Experimentally, BN (phase not stated) has a static permittivity of 7.1 (298 K, from infrared measurement). With GGA-PBEsol, we obtain for w-BN (space group P63mc) an ε(0) of 6.7. With GGA-PBEsol, we obtain for rhombohedral ordered Mg0.5Zn0.5O (space group R-3m) an ε(0) of 16.2. Calculations on trigonal palladium thiophosphate (space group P-3m1) (uniaxially strained by +3% along [1-100]) with PBE+D3(BJ) yield an ε(0) of 8.0. With PBE+D3(BJ), we obtain for H2CdO2 (space group P-3m1) (-1.6% biaxial strain in the (0001) plane) an ε(0) of 7.9. When unstrained PbF2 (phase not stated) is measured, the static permittivity is 26.3 (298 K). With r²SCAN, we obtain for alpha-lead fluoride (space group Pnma) (under biaxial strain of +1% in the (010) plane) an ε(0) of 40.2. With GGA-PBEsol, we obtain for rhombohedral ordered Sc0.5In0.5N (space group R-3m) an ε(0) of 42.6. In the lab, unstrained BaTiO3 (orthorhombic perovskite, Amm2) shows a static permittivity of 800 (213 to 268 K, approximate, below 100 MHz). With GGA-PBEsol, we obtain for BaTiO3 (space group Amm2) (-1.6% biaxial strain in the (001) plane) an ε(0) of 59.9. Calculations on H4NF (space group P63mc) (+2.25% shear strain between [1-100] and [0001]) with GGA-PBE yield an ε(0) of 4.0. With GGA-PBEsol, we obtain for 2H delafossite CuGaO2 an ε(0) of 10.5. Calculations on rhombohedral ordered In0.4Al0.6P0.8As0.2 (space group R3m) with r²SCAN yield an ε(0) of 10.7. In experiments on unstrained GeO2 (P42/mnm), the static permittivity is 14.5 (single crystal, in the basal plane, infrared reflectance). Calculations on rutile germanium dioxide (+2% strain along the [100] axis, no transverse cell relaxation) with GGA-PBEsol yield an ε(0) of 14.9. With GGA-PBE, we obtain for trigonal ordered CuIn0.5Al0.5O2 (space group P-3m1) (fixed Cu2GaAlO4 cell) an ε(0) of 9.1.